Computed values

Compound	Space group	Case	Method	Remark	Result	observed
intermetallic CaCdSn	P63mc	-	DFT-PBEsol	-	heat of formation -0.57 eV per atom	-
Sb2S2Te	C2/m	-	DD-RSH-CAM	-	calculated lowest direct bandgap 1.216 eV	-
Cu2CdSiSe2Te2	Fmm2	-	DFT-HSE06	-	calculated lowest direct bandgap 1.161 eV	-
CoNiGa2	P4/mmm	-	DFT-r2SCAN	without LO-TO splitting	highest optical phonon frequency at Γ 268 cm⁻¹	-
Sr2AgAuAsPO8	Amm2	-	WC	-	hole effective mass m_h* harmonically averaged over directions 1.554 m₀; alloy formation enthalpy from the Amm2 parent compounds Sr2Ag2AsPO8 and Sr2Au2AsPO8 3.099 meV per atom	-
In3Al2N3As2	R3m	1.5 GPa	DFT-PBEsol	-	average DOS within approximately ±0.2 eV of the Fermi level 0.184 states/eV per atom	-
hafnium titanium tin oxide HfTiSnO6	P312	-	SevenNet-l3i5 (machine-learned potential)	-	Voigt–Reuss–Hill shear modulus 93.16 GPa; Hill-averaged Young's modulus 240.4 GPa; frequency of the highest optical mode at Γ in the computed cell 695.4 cm⁻¹; alloy formation enthalpy from the P-31m parent compounds Ti2SnO6 and Hf2SnO6 5.531 meV per atom; Hill-averaged Poisson ratio 0.290; longitudinal sound velocity v_l (polycrystalline) 6.753 km/s	-
Mg2Hg2Se3Te	P3m1	+2% equibiaxial strain in (0001)	DFT-PBEsol	-	frequency of the lowest Γ-point optical mode (negative values denote imaginary frequencies) 20.24 cm⁻¹	-
La2Y2O4TeSe	Amm2	-	DFT (LDA)	-	calculated lowest direct bandgap 2.112 eV	-
NaOsF6	R-3m	-	DFT-HSE06	-	max. atomic spin moment m_s 1.723 μB	-
beryllium mercury zinc sulfide Be2HgZnS4	R3m	-	DFT-PBEsol	doubtful	static dielectric constant κ 11.4	-
intermetallic Y2Ir2In	Immm	+3% (100) biaxial strain, out-of-plane dimension fixed	DFT-HSE06	-	frequency of the lowest Γ-point optical mode (negative values denote imaginary frequencies) 69.69 cm⁻¹	-
ordered Cs0.5K0.5Br	R-3m	2 GPa	DFT-HSE06	-	calculated electronic band gap 5.72 eV	-
SnCdSeTe	P4mm	-	DFT-HSE06	-	average DOS within approximately ±0.2 eV of the Fermi level 0.119 states/eV per atom	-
MgAu2O4	I41/a	-	MACE-MPA-0 (machine-learned potential)	without LO-TO splitting	highest optical phonon frequency at Γ 583 cm⁻¹	-
Al	Fm-3m	-2.4% uniaxial strain along [111]	WC	-	average DOS within approximately ±0.2 eV of the Fermi level 0.374 states/eV per atom; mean Fermi velocity ⟨v_F⟩ 14.88 10⁵ m/s; Drude plasma energy ħω_p averaged over directions 12.43 eV; ħω_p,ab 12.60 eV; intraband plasma frequency ω_p (E ∥ c) 12.09 eV; direction-averaged ρλ 4.988 10⁻¹⁶ Ω m²	unstrained Al (Fm-3m): plasma energy 12.3 eV (Drude fit to optical data), plasma energy 15.3 eV (Drude fit to optical data), product of resistivity and mean free path 7.6 10⁻¹⁶ Ω m² (single crystal, by Fuchs' model, residual resistivity against thickness)